Computed values

Calculations on Ir2 O12 Rb2 Ti1 W1 [Cm] with HSE06 hybrid DFT yield a computed Eg (direct) of 1.43 eV.
With HSE06 hybrid DFT, we obtain for Cd1 O6 Sn2 Sr1 [P-1] a computed Eg (direct) of 3.35 eV and a theoretical density of 6.41 g/cm3.
Calculations on zinc titanium nitride (ZnTiN2) [Pna2_1] with HSE06 hybrid DFT yield a computed Eg (direct) of 3.98 eV.
Calculations on ReRu2GaGe4 [P-4n2] with HSE06 hybrid DFT yield a computed Eg (direct) of 1.30 eV.
Calculations on indium tungstate (In2W3O12) [Pm] with HSE06 hybrid DFT yield a computed Eg (direct) of 5.78 eV.
Calculations on Ca1 Co2 Ni1 O6 [Cm] with HSE06 hybrid DFT yield a computed Eg (direct) of 3.02 eV.
Calculations on ZrTeSe2 [Pmn21] with HSE06 hybrid DFT yield a computed Eg (direct) of 1.09 eV and a computed SOC-corrected band gap of 0.76 eV.
As measured, BaF2 (Fm-3m) has a smallest direct gap of 11.0 eV (far-UV reflectance) and a band gap of 10.5 eV. With HSE06 hybrid DFT, we obtain for frankdicksonite (barium fluoride) a computed Eg (direct) of 8.87 eV and a computed SOC-corrected band gap of 8.74 eV.
Calculations on K2 Na1 S3 Sb1 Se1 [P2_1] with r2SCAN+rVV10 yield a computed Eg (direct) of 2.13 eV.
With r2SCANh, we obtain for N1 O3 Ta1 Ti1 [P2_1] a computed Eg (direct) of 3.29 eV, a computed SOC-corrected band gap of 3.24 eV, a theoretical density of 7.41 g/cm3 and an E_hull (compound itself excluded from the hull) of 71 meV atom⁻¹.
With HSEsol, we obtain for BeGa2O4 [I-42d] a computed Eg (direct) of 4.83 eV, a theoretical density of 5.13 g/cm3 and an E_hull (compound itself excluded from the hull) of 46 meV atom⁻¹.
Calculations on Al3 Ca2 O6 [I-43m] with HSEsol yield a computed Eg (direct) of 1.91 eV, a theoretical density of 2.39 g/cm3 and an E_hull (compound itself excluded from the hull) of 73 meV atom⁻¹.
Calculations on Al2TeO6 [P42/mnm] with HSE06 hybrid DFT yield a computed Eg (direct) of 4.23 eV.
With HSE06 hybrid DFT, we obtain for Ge2 Si1 [Cmc2_1] a computed Eg (direct) of 0.82 eV, a computed SOC-corrected band gap of 0.70 eV, a theoretical density of 4.39 g/cm3 and an E_hull (compound itself excluded from the hull) of 26 meV atom⁻¹.
Calculations on As2 Cs3 In1 [Pbca] with HSE06 hybrid DFT yield a computed Eg (direct) of 1.28 eV.
With HSE06 hybrid DFT, we obtain for Ba4 Hf7 O24 Pt1 Ra4 [P3m1] a computed Eg (direct) of 4.27 eV and a computed SOC-corrected band gap of 4.17 eV.